First-principles data

With PET-OMat-S+D3(BJ) (machine-learned potential), we obtain for Be3Mg3Se5Te (space group No. 156) a GH of 23.36 GPa, a Hill-averaged Young's modulus of 61.66 GPa, a single-crystal elastic constant C11 of 91.40 GPa, a single-crystal elastic constant C12 of 35.95 GPa, a single-crystal elastic constant C13 of 34.35 GPa and a single-crystal elastic constant C33 of 125.4 GPa.
With PET-OMat-S (machine-learned potential), we obtain for CuPt3Cr2 (space group No. 123) a GH of 100.8 GPa, a Hill-averaged Young's modulus of 258.8 GPa, a single-crystal elastic constant C11 of 401.8 GPa, a single-crystal elastic constant C12 of 65.14 GPa, a single-crystal elastic constant C13 of 151.2 GPa and a single-crystal elastic constant C33 of 265.9 GPa.
With DFT-r2SCAN, we obtain for CrLi3H6 (space group No. 12) a GH of 20.49 GPa, a Hill-averaged Young's modulus of 52.67 GPa, a maximum site-projected spin moment of 2.719 μB, a Poisson's ratio (Voigt–Reuss–Hill average) of 0.286, a longitudinal wave velocity of the polycrystalline aggregate of 6.604 km/s and a transverse wave speed cT in a polycrystalline solid of 3.618 km/s.
With DFT-r2SCAN, we obtain for PtW3 (space group No. 223) (on the lattice of V3Pt) a GH of 173.7 GPa, a Hill-averaged Young's modulus of 472.0 GPa, a single-crystal elastic constant C11 of 1018 GPa, a single-crystal elastic constant C12 of 325.4 GPa, a single-crystal elastic constant C44 of 105.2 GPa and a Poisson's ratio (Voigt–Reuss–Hill average) of 0.359.
With MACE-MPA-0 (machine-learned potential), we obtain for Ni2Co2PtSi10 (space group No. 160) a GH of 47.99 GPa, a Hill-averaged Young's modulus of 131.7 GPa, a single-crystal elastic constant C11 of 239.4 GPa, a single-crystal elastic constant C12 of 133.4 GPa, a single-crystal elastic constant C13 of 134.4 GPa and a single-crystal elastic constant C33 of 267.1 GPa.
With DFT-PBEsol, we obtain for PdKCsSi2 (space group No. 156) (on the lattice of CsRbPdSi2) a GH of 7.98 GPa, a Hill-averaged Young's modulus of 20.80 GPa, a single-crystal elastic constant C11 of 16.29 GPa, a single-crystal elastic constant C12 of 6.94 GPa and a single-crystal elastic constant C13 of 2.42 GPa.
Calculations on Ti2MoSi2 (space group P4/mbm) with PET-OMat-S (machine-learned potential) yield a GH of 110.4 GPa, a Hill-averaged Young's modulus of 272.9 GPa, a single-crystal elastic constant C11 of 334.1 GPa, a single-crystal elastic constant C12 of 130.6 GPa, a single-crystal elastic constant C13 of 101.0 GPa and a single-crystal elastic constant C33 of 244.5 GPa.
With SevenNet-0 (machine-learned potential), we obtain for L12 AlNi3 a GH of 69.54 GPa, a Hill-averaged Young's modulus of 183.7 GPa, a single-crystal elastic constant C11 of 220.5 GPa, a single-crystal elastic constant C12 of 145.9 GPa, a single-crystal elastic constant C44 of 105.4 GPa and a Poisson's ratio (Voigt–Reuss–Hill average) of 0.321. Experiment gives it a shear modulus of 77.8 GPa (L1_2), a Young's modulus of 203.1 GPa (polycrystal, 298 K), a C11 of 224.3 GPa (cubic L12, single crystal), a C12 of 147.9 GPa (single crystal, 300 K), a C44 of 125 GPa (quoted from Yoo) and a Poisson's ratio of 0.305 (polycrystal, 298 K).
With MACE-MPA-0 (machine-learned potential), we obtain for RhAg7 (space group Fm-3m) a GH of 34.26 GPa, a Hill-averaged Young's modulus of 92.09 GPa, a single-crystal elastic constant C11 of 122.6 GPa, a single-crystal elastic constant C12 of 86.17 GPa, a single-crystal elastic constant C44 of 52.19 GPa and a highest phonon frequency at q = 0 for the cell used in the calculation of 161.8 cm^-1.
With PET-OMat-S (machine-learned potential), we obtain for Mg4BC (space group P-3m1) (P-3m1 order with 100% unlike pairs) a GH of 40.80 GPa, a Hill-averaged Young's modulus of 102.4 GPa, a highest phonon frequency at q = 0 for the cell used in the calculation of 839.0 cm^-1, an energy relative to the P3m1 ordering of 0.065 meV atom⁻¹, a Poisson's ratio (Voigt–Reuss–Hill average) of 0.255 and a longitudinal wave velocity of the polycrystalline aggregate of 7.454 km/s.
With DFT-PBEsol, we obtain for Zn4RbP3 (space group No. 166) a GH of 34.01 GPa, a Hill-averaged Young's modulus of 84.85 GPa, a single-crystal elastic constant C11 of 126.6 GPa, a single-crystal elastic constant C12 of 41.61 GPa and a single-crystal elastic constant C13 of 23.22 GPa.
With PET-OMAD-S (machine-learned potential), we obtain for Hf4WC5 (space group No. 160) a GH of 36.15 GPa, a Hill-averaged Young's modulus of 101.3 GPa, a single-crystal elastic constant C11 of 235.3 GPa, a single-crystal elastic constant C12 of 178.2 GPa, a single-crystal elastic constant C13 of 141.4 GPa and a single-crystal elastic constant C33 of 184.4 GPa.